Calculated properties

| formula | symmetry | functional | remark | calculated bandgap [eV] | measured |
|---|---|---|---|---|---|
| DyMgCo | Cmcm | r2SCAN | 4f levels left out | 0.00 | - |
| silica | C2/m | HSE06 | - | 7.35 | SiO2 (phase not stated): band gap = 9.2 eV |
| ThRu$_{2}$B$_{2}$ | Fddd | r2SCAN | - | 0.00 | - |
| Cu2InBSe4 | I-42m | r2SCANh | - | 0.76 | - |
| Mg$_{16}$TiGe$_{7}$Si$_{8}$N$_{32}$ | Cm | r2SCANh | - | 3.99 | - |
| Li$_{2}$Cd$_{3}$Cl$_{8}$ | C2/m | HSE06 | - | 4.96 | - |
| LiMg$_{2}$IO$_{6}$ | R3 | HSE06 | - | 4.93 | - |
| CaRh$_{6}$Ge$_{4}$ | P$\bar{6}$m2 | r2SCAN | - | 0.00 | - |
| Ag2CdSnS4 | I-42m | DD-r2SCANH with spin-orbit coupling | - | 1.49 | - |
| GaAl(PO$_{4}$)$_{2}$ | P3$_{2}$21 | HSE06 | - | 7.08 | - |
| Y7V8SbO32 | I-4 | r2SCANh | - | 3.05 | - |
| Rb$_{5}$DyO$_{4}$ | Pmmn | HSE06 | 4f levels left out | 3.05 | - |
| InTi$_{3}$N$_{2}$ | P6$_{3}$/mmc | HSE06 | - | 0.00 | - |
| TmBiO3 | R3c | HSE06 | 4f levels left out | 4.28 | - |
| magnesium zirconate | R$\bar{3}$ | G0W0 with spin-orbit coupling | - | 7.02 | - |
| Ba$_{15}$Cu$_{8}$MnO$_{24}$ | P1 | r2SCAN+U | - | 0.97 | - |
| NaLaTiO4 | P4/nmm | HSE06 | - | 4.25 | - |
| BaAg2Hg2O4 | P4/nbm | HSE06 | - | 2.04 | - |
| zirconium nitride chloride | R$\bar{3}$m | evGW0 | - | 3.21 | band gap = 3.0 eV |
| ScIn$_{2}$S$_{4}$ | R$\bar{3}$m | r2SCAN+rVV10 | - | 0.00 | - |
| Y$_{2}$CS | R$\bar{3}$m | HSE06 | - | 0.43 | - |
| Li$_{2}$CdSiS$_{4}$ | Pmn2$_{1}$ | HSE06 | - | 3.87 | band gap = 3.76 eV |
| ZrSn2S4 | Pbam | HSE06 | - | 0.95 | - |
| AgPtPS$_{2}$ | Cmc2$_{1}$ | HSE06 | - | 0.96 | - |
| AgHg2InTe4 | I-42m | HSE06 | - | 0.47 | - |
| PrBi$_{2}$O$_{4}$Cl | P4/mmm | vdW-DF-cx | 4f levels left out | 1.13 | - |
| AuGa15Bi8P8 | C2 | HSE06 | - | 0.00 | - |
| LaBiOSe$_{2}$ | P4/nmm | r2SCAN+D4 | - | 0.90 | - |
| alpha-zinc metaphosphate | C2/c | HSE06 | - | 7.09 | - |
| Cu$_{2}$Mo$_{3}$Se$_{4}$ | P$\bar{1}$ | HSE06 | - | 0.00 | - |
| SrP$_{3}$ | C2/m | HSE06 | - | 0.92 | - |
| Sr$_{2}$AuP | P2$_{1}$/m | r2SCAN+rVV10 | - | 1.01 | - |